PBEsol run on Co in Fm-3m finished: magnetic moment = 1.66 μB/atom [measured: saturation moment per atom 1.7 μB (fcc, approximate value)]
SevenNet-l3i5 (machine-learned potential) run on A15 Cr3Pt in Pm-3n, started as Pm-3n finished: volume = 12.8 Å³/atom [measured: volume 13.03 Å³/atom (diffraction)]
LAK run on GeTiSe4 in Cmmm, #65 finished: volume = 24.2 Å³/atom
MACE-MPA-0 (machine-learned potential) run on MnPtSn in P42/mmc finished: formation energy = -0.29 eV/atom
PBE run on SnGeSiO6 in P2, #3 finished: calculated band gap = 2.74 eV
rSCAN run on TaMo2WTe8 in Pm, #6, on the lattice of WMo2VTe8 finished: calculated band gap = 0.00 eV
PBE+D3(BJ) run on red mercury diiodide, +2.4% biaxial strain in the (001) plane, other dimensions held finished: mean distance to the nearest neighbour = 2.852 Å, shortest distance from I to its first shell of neighbours = 2.852 Å, longest distance from I to its first shell of neighbours = 2.852 Å
r2SCAN run on ordered NiSi0.25Ge0.75 in Pmn2_1, #31, +1.5% uniaxial strain along [001] finished: longest distance from Si to its first shell of neighbours = 2.421 Å, mean transverse strain = -0.508 %
PBE run on Ba2H3NS6 in P-62m, #189 finished: hole mass (harmonic mean over directions) = 4.180 m_e
r2SCAN run on GaFeNa2F7 in Imma, #74 finished: largest spin moment on one atom = 3.690 μB
rSCAN run on GaAlN2 in R3m finished: volume = 11.1 Å³/atom
PBEsol run on fluorite calcium difluoride, +1% biaxial strain in the (001) plane finished: mean electronic relative permittivity = 2.272, long-wavelength refractive index (mean over directions) = 1.508, birefringence (extraordinary less ordinary index) = -0.007 [measured: CaF2 (Fm-3m): size of the birefringence 0.0025 (evaporated film, from columnar microstructure, optic axis normal to film); unstrained CaF2 (Fm-3m): electronic permittivity 2.06, refractive index 1.4241 (at 1970.1 nm, 293 K)]
MACE-MPA-0 (machine-learned potential) run on TiSiC2 in P3m1, -1% biaxial strain in the (0001) plane finished: energy relative to the unstrained cell = 2.838 meV/atom, mean in-plane stress, positive in tension = -3.897 GPa
LDA run on BN in P63/mmc, started as NiAs type (remark: doubtful: it includes the strain energy of another functional's geometry) finished: energy relative to the P-6m2 structure = 1678 meV/atom
r2SCAN+D3(BJ) run on NbMo3S5Se3 in P3m1, #156 finished: formation energy = -0.97 eV/atom
rev-vdW-DF2 run on AlIn2As2Sb in Imm2, #44, -2% uniaxial strain along [001] (remark: doubtful: the gap is so narrow that the bands may be crossed or inverted) finished: calculated band gap = 0.08 eV
PBEsol run on orthorhombic ZnSb in Pbca, -2% uniaxial strain along [100] (remark: doubtful: the gap is so narrow that the bands may be crossed or inverted) finished: calculated band gap = 0.02 eV [measured: unstrained ZnSb (Pbca): band gap 0.5 eV (298 K)]
GFN1-xTB (tight binding) run on 2H-carborundum, -1.5% uniaxial strain along [11-20] finished: volume = 11.2 Å³/atom [measured: unstrained SiC (P63mc): volume 10.34 Å³/atom (diffraction)]
PET-OMat-S (machine-learned potential) run on AlGa3P4 in P-43m finished: lowest optical phonon at the zone centre (negative if imaginary) = 99.36 cm⁻¹
optB88-vdW run on Ga7P3Sb4 in Imm2, #44 finished: calculated band gap = 0.00 eV
PBE run on Zn2Ni5B2As in P4/mbm, #127 finished: formation energy = -0.19 eV/atom
PBE+D3(BJ) run on ordered AlSb0.5P0.5 in P-6m2, #187 finished: mean Fermi velocity = 5.683 10⁵ m/s
PBEsol run on TaRb2Cl6 in Fm-3m, #225 finished: Poisson's ratio (Hill average) = 0.260, longitudinal speed of sound in a polycrystal = 2.575 km/s, transverse speed of sound in a polycrystal = 1.467 km/s, elastic Debye temperature = 161.2 K
PBE run on PbSi3Ge4 in Cm finished: calculated band gap = 0.00 eV